Computed values

Compound	Space group	Case	Theory	Remark	Result	lab value
CaMg3O4	Pm-3m	-	PET-OMAD-S (machine-learned potential)	-	κl,avg (300 K) 12.89 W/(m·K); directionally averaged lattice thermal conductivity at 300 K without isotope scattering 13.07 W/(m·K)	-
Ga3P2As	P3m1	-	DFT (PBEsol)	without LO-TO splitting	top zone-centre optical mode 366 cm⁻¹	-
antiperovskite La3InN	Pm-3m	-	MACE-MPA-0 (machine-learned potential)	-	GH 32.80 GPa; polycrystalline Young's modulus (Hill) 83.87 GPa; elastic stiffness coefficient c11 105.4 GPa; elastic stiffness coefficient c12 42.03 GPa; elastic stiffness coefficient c44 33.57 GPa; Poisson's ratio (Voigt–Reuss–Hill average) 0.279	-
TiWGe4	P4/mmm	-	DFT (PBE)	-	electronic DOS in a window of about ±0.2 eV centered on the Fermi energy 0.375 states/eV per atom	-
MgCdZnTe3	P3m1	-	TASK	-	directionally averaged hole effective mass (harmonic mean) 0.358 m₀	-
ordered Rb0.25K0.75I	Pm-3m	-	DFT (PBEsol)	-	bulk modulus 12 GPa	-
beta-lithium antimonide	-	-	DFT (r2SCAN)	-	volume per atom 17.4 Å³/atom	volume 17.64 Å³/atom (diffraction)
BN	P-6m2	-1% biaxial strain in the (0001) plane	HSE06@PBE	-	theoretical bandgap energy 5.74 eV	unstrained BN (P-6m2): optical gap 6.04 eV (deep-UV cryogenic micro-photoluminescence of the exciton)
zincblende zinc sulfide	-	(001)-plane biaxial strain: +2%	DFT (PBEsol)	-	polycrystalline transverse sound velocity 2.871 km/s; Debye temperature ΘD from the average sound velocity 355.2 K	unstrained ZnS (sphalerite, F-43m): transverse speed of sound 2.56 km/s; unstrained ZnS (zincblende, F-43m): Debye temperature 315 K
La2Se2S	P-3m1	-	SevenNet-l3i5 (machine-learned potential)	doubtful: it relaxed to a cell whose proportions differ from the given one's by over 8%; without LO-TO splitting	top zone-centre optical mode 165 cm⁻¹	-
ordered Cd0.5Zn0.5S	R3m	-	DFT (PBEsol)	-	volume per atom 21.9 Å³/atom	-
ordered Sc0.5In0.5N	P-4m2	uniaxial strain ε = +2.4% along [001]	GW (G₀W₀@PBEsol)	-	theoretical direct band gap 2.715 eV	-